Computed values

* BiTaSe4 (Cm), sheet, 1 layer: PBE+D3(BJ) formation energy -0.30 eV per atom
* BiSbSeTe<sub>2</sub> (C2/m), atomically thin sheet, 1-layer: PBE+D3 (remark: doubtful: it includes the strain energy of another functional's geometry) formation energy -0.18 eV per atom
* Co-Pt-Pd-Ni compound CoPtPdNi (P4mm): PET-OMat-S (machine-learned potential) formation energy -0.04 eV per atom
* ScBi<sub>2</sub>SbSe<sub>2</sub>Te<sub>4</sub> (Pm): MS2 (remark: doubtful: it includes the strain energy of another functional's geometry) formation energy -0.49 eV per atom
* K2SbNbO6 (Fm-3m): RPBE formation energy -1.87 eV per atom
* SrSnSe<sub>2</sub> (strontium tin selenide) (R-3m): PET-MAD-S 1.6 (machine-learned potential) formation energy -1.36 eV per atom
* MoW<sub>2</sub>S<sub>5</sub>Se (Cm), atomically thin sheet, 1-layer: PET-OMat-S+D3(BJ) (machine-learned potential) formation energy -0.82 eV per atom
* AlHfN2F (P-6m2): DFT (PBE) formation energy -1.56 eV per atom
* InGaSc<sub>2</sub>O<sub>6</sub> (indium gallium scandium oxide) (Cm): SevenNet-0 (machine-learned potential) formation energy -2.60 eV per atom
* beta-ZrSi: DFT (LDA) (remark: doubtful: it includes the strain energy of another functional's geometry) formation energy -1.05 eV per atom; vs experiment: ZrSi (phase not stated): formation enthalpy = -35.4 kcal/mol (298 K)
* YTaO<sub>4</sub> (yttrium tantalum oxide) (P2/c): DFT (PBEsol) (remark: doubtful: it includes the strain energy of another functional's geometry) formation energy -3.45 eV per atom; vs experiment: formation enthalpy = -2067 kJ/mol (M' monoclinic, powder, 298 K, oxide melt solution calorimetry with literature oxide enthalpies)
* SnSiO<sub>4</sub> (Pmmm): DFT (PBEsol) formation energy -2.06 eV per atom